Task: estimate the anisotropic Eliashberg theory in PBEsol result for SrOs2P2 in I4/mmm.
Answer: anisotropic Eliashberg T_c 0.8 K

Q: What does anisotropic Eliashberg theory in PBEsol give for Ba1 Zn2 in P6/mmm, No. 191?
A: The anisotropic Eliashberg T_c is 1.3 K.

Task: estimate the anisotropic Eliashberg theory in PBEsol result for Cu1 Ru1 Zr2 in Fm-3m, No. 225.
Answer: anisotropic Eliashberg T_c 4.3 K

Q: What does anisotropic Eliashberg theory in PBEsol give for Sb1 Te1 Y1 in P4/nmm, No. 129?
A: The anisotropic Eliashberg T_c is 0.3 K.

Task: estimate the anisotropic Eliashberg theory in PBEsol result for Pt1 Tc2 in R-3m, No. 166.
Answer: anisotropic Eliashberg T_c 0.4 K

Task: estimate the anisotropic Eliashberg theory in PBEsol result for La3 Sc1 in Pm-3m, No. 221.
Answer: anisotropic Eliashberg T_c 5.3 K

Q: What does anisotropic Eliashberg theory in PBEsol give for P2 Pt1 Rh3 in P-4m2, No. 115?
A: The anisotropic Eliashberg T_c is 0.0 K.

Task: estimate the anisotropic Eliashberg theory in PBEsol result for Ag3Hg2GaO2 in P-3m1.
Answer: anisotropic Eliashberg T_c 0.0 K

Q: What does anisotropic Eliashberg theory in PBEsol give for B2 Be2 W3 in Immm, No. 71?
A: The anisotropic Eliashberg T_c is 0.7 K.

Q: What does anisotropic Eliashberg theory in PBEsol give for B1 Rh6 Si3 Y1 in P-6m2, No. 187?
A: The anisotropic Eliashberg T_c is 0.0 K.

Q: What does anisotropic Eliashberg theory in PBEsol give for Na3 Pt1 Ra5 in I4mm, No. 107?
A: The anisotropic Eliashberg T_c is 0.0 K.

Q: What does anisotropic Eliashberg theory in PBEsol give for Hg1 Nb4 in I4/mmm, No. 139?
A: The anisotropic Eliashberg T_c is 8.2 K.

Q: What does anisotropic Eliashberg theory in PBEsol give for B2 YbZn in Pm-3m?
A: The anisotropic Eliashberg T_c is 0.0 K.

Q: What does anisotropic Eliashberg theory in PBEsol give for Ba3 Sr1 in Pm-3m, No. 221?
A: The anisotropic Eliashberg T_c is 0.3 K.

Q: What does anisotropic Eliashberg theory in PBEsol give for Ac1 Al2 Ir3 in P6/mmm, No. 191?
A: The anisotropic Eliashberg T_c is 6.1 K.

Q: What does anisotropic Eliashberg theory in PBEsol give for Al3 Si1 Sr1 in P4/mmm, No. 123?
A: The anisotropic Eliashberg T_c is 2.2 K.

Task: estimate the anisotropic Eliashberg theory in PBEsol result for Nb1 S1 in I4₁md, No. 109.
Answer: anisotropic Eliashberg T_c 6.3 K

Q: What does anisotropic Eliashberg theory in PBEsol give for Al2 Ca1 Ga2 in I4/mmm, No. 139?
A: The anisotropic Eliashberg T_c is 0.7 K.

Task: estimate the anisotropic Eliashberg theory in PBEsol result for As3 Be3 K2 in P-62m, No. 189.
Answer: anisotropic Eliashberg T_c 6.8 K

Q: What does anisotropic Eliashberg theory in PBEsol give for LuRuH in P4/mmm?
A: The anisotropic Eliashberg T_c is 0.0 K.

Q: What does anisotropic Eliashberg theory in PBEsol give for Nb1 Ru1 Ta2 in Fm-3m, No. 225?
A: The anisotropic Eliashberg T_c is 0.0 K.

Q: What does anisotropic Eliashberg theory in PBEsol give for Ag2 Pb1 Th2 Tl1 in P3m1, No. 156?
A: The anisotropic Eliashberg T_c is 0.2 K.

Task: estimate the anisotropic Eliashberg theory in PBEsol result for L12 ScGa3 in Pm-3m.
Answer: anisotropic Eliashberg T_c 1.7 K
Measurements on ScGa3 (Pm-3m) find a superconducting temperature of 2.1 K (give or take 0.2, by magnetisation, heat capacity and resistivity, on a single crystal).

Task: estimate the anisotropic Eliashberg theory in PBEsol result for Hf1 Lu1 Re1 W3 in R3m, No. 160.
Answer: anisotropic Eliashberg T_c 0.0 K